First-principles data

With hybrid DFT (HSE06), we obtain for Cd2Hg2S3Se (space group Pm) a mean atomic volume of 26.6 Å³ per atom.
With DFT (r2SCAN), we obtain for lanthanum yttrium oxide (space group Imma, No. 74) ((100) plane strained biaxially by -1%) a mean atomic volume of 15.3 Å³ per atom.
Calculations on V5RhIn2 (space group P-4m2, No. 115) with DFT (PBEsol) yield a mean atomic volume of 14.7 Å³ per atom.
Calculations on SrZnSi (space group Pnma) with DFT (PBEsol) yield a mean atomic volume of 21.2 Å³ per atom.
Calculations on Au3NbTe4 (space group P-43m, No. 215) with SevenNet-0 (machine-learned potential) yield a mean atomic volume of 33.4 Å³ per atom.
Calculations on C13H12N2O2 (space group P-1, No. 2) (external pressure of 3 GPa) with HSE06+D3(BJ) yield a mean atomic volume of 7.9 Å³ per atom. Experiment gives C13H12N2O2 (P-1) at ambient pressure a volume of 10.06 Å³/atom (298 K, diffraction).
With vdW-DF2, we obtain for ZrTiGe (space group P-62m) (at 15 GPa) a mean atomic volume of 17.8 Å³ per atom.
Calculations on scandium dioxide (space group I41/amd, No. 141) with DFT (PBEsol) yield a mean atomic volume of 13.7 Å³ per atom.
Calculations on MnIrZn4 (space group C2/m, No. 12) with PET-OMat-S (machine-learned potential) yield a mean atomic volume of 14.1 Å³ per atom.
Calculations on PdAu3In6 (space group P3m1, No. 156) with DFT (PBEsol) yield a mean atomic volume of 22.2 Å³ per atom.
With DFT (r2SCAN), we obtain for TiVPd10 (space group C2/m, No. 12) a mean atomic volume of 14.8 Å³ per atom.
Calculations on SC16 gallium(III) arsenide (-4.5% strain applied along the [111] axis) with PET-MAD-S 1.6 (machine-learned potential) yield a mean atomic volume of 20.6 Å³ per atom. When unstrained GaAs (F-43m) is measured, the volume is 22.59 Å³/atom (diffraction).
With DFT (PBEsol), we obtain for SrCaMg4Al4N8 (space group P1, No. 1) ((001) plane strained biaxially by +0.75%) a mean atomic volume of 12.3 Å³ per atom.
Calculations on IrAuCu4 (space group Pmmm, No. 47) with vdW-DF3-opt1 yield a mean atomic volume of 13.0 Å³ per atom.
With DFT (r2SCAN), we obtain for SrCd6ZnAg3 (space group Amm2, No. 38) (external pressure of 6 GPa) a mean atomic volume of 20.3 Å³ per atom.
With DFT (r2SCAN), we obtain for TiCoPtAl (space group I-4m2, No. 119) a mean atomic volume of 13.6 Å³ per atom.